Computed values

When anti-Ruddlesden-Popper Sr4Sb2O (I4/mmm) is calculated with PBEsol, the a is 4.926 angstrom, the c lattice constant is 17.09 angstrom, the mass per unit volume is 4.884 g/cm^3, the ⟨d_NN⟩ is 2.823 angstrom and the minimum interatomic distance is 2.463 angstrom.
We ran r2SCAN on cubic Laves phase HfZn₂ and found that its a is 7.278 angstrom. In the lab, HfZn2 (Fd-3m) shows a = 7.32 Å (diffraction).